| Formula | Symmetry | Case | experiment | Method | V/N [Å³ per atom] |
|---|---|---|---|---|---|
| BaSrTi2O6 | Amm2 | - | - | PBEsol | 12.2 |
| beta-HgS | F-43m | - | volume = 25.05 Å³/atom (diffraction) | PBE | 27.1 |
| BrPPd | P2_12_12_1 | under biaxial strain of -0.5% in the (100) plane | - | PBE | 21.7 |
| Ni-Cu compound Ni3Cu5 | Cm | under biaxial strain of +1.5% in the (001) plane | - | PBEsol | 11.1 |